Computed values

Task: estimate the rev-vdW-DF2 result for monoclinic HfS$_4$Se$_2$Sn$_3$Te$_2$ [Cm] ((001) plane strained biaxially by -2.4%).
Answer: mean atomic volume 25.6 Å³/atom

Task: estimate the PET-OMAD-S (machine-learned potential) result for trigonal Cd$_2$S$_2$SnTe [P$\bar{3}$m1].
Answer: mean atomic volume 23.3 Å³/atom

Task: estimate the optPBE-vdW result for trigonal Al$_4$As$_3$Ga$_4$Sb$_5$ [P3m1].
Answer: mean atomic volume 27.9 Å³/atom

Task: estimate the r²SCAN+SOC result for Ta2AlC MAX phase [P63/mmc] (at 5 GPa).
Answer: mean atomic volume 13.9 Å³/atom

Q: What does EAM (force field) give for monoclinic Cu$_4$Ni$_3$Pt [P2/m]?
A: The mean atomic volume is 11.5 Å³/atom.

Task: estimate the PBEsol result for Ta3Pd [Pm-3n].
Answer: mean atomic volume 16.9 Å³/atom

Task: estimate the r²SCAN+rVV10 result for monoclinic scandium dioxide (ScO$_2$) [C2/m].
Answer: mean atomic volume 10.5 Å³/atom

Task: estimate the LDA result for hexagonal HfN$_2$SiZr$_4$ [P$\bar{6}$m2].
Answer: mean atomic volume 15.9 Å³/atom

Q: What does SevenNet-0+D3(BJ) (machine-learned potential) give for orthorhombic AlAs$_2$Ga$_4$Sb$_3$ [Imm2]?
A: The mean atomic volume is 26.2 Å³/atom.

Q: What does PET-MAD-S 1.6 (machine-learned potential) give for triclinic Ag$_2$GeP$_6$Si$_2$Sn [P1] (P1-type order, 50% pairs of dissimilar atoms)?
A: The mean atomic volume is 21.0 Å³/atom.

Task: estimate the PET-OMAD-S (machine-learned potential) result for Y2WMoSi2C [Cm] (-1% uniaxial strain along [001]).
Answer: mean atomic volume 17.1 Å³/atom

Q: What does r²SCAN+D3(BJ) give for trigonal AsBrSe [P3m1]?
A: The mean atomic volume is 25.7 Å³/atom.

Q: What does MACE-MPA-0 (machine-learned potential) give for Al8C2S7O [Cm] (-0.75% biaxial strain in the (010) plane)?
A: The mean atomic volume is 18.8 Å³/atom.

Task: estimate the vdW-DF3-opt1 result for tetragonal Li$_2$SeTeTl$_2$ [P4mm].
Answer: mean atomic volume 25.4 Å³/atom

Task: estimate the r2SCAN result for orthorhombic N$_5$Ta$_2$W$_3$ [Amm2] ((001) plane strained biaxially by +1%).
Answer: mean atomic volume 10.6 Å³/atom

Task: estimate the MACE-MPA-0 (machine-learned potential) result for tetragonal strontium stannate.
Answer: mean atomic volume 13.7 Å³/atom
Experimentally, SrSnO3 (Pnma) has a volume of 13.07 Å³/atom (diffraction).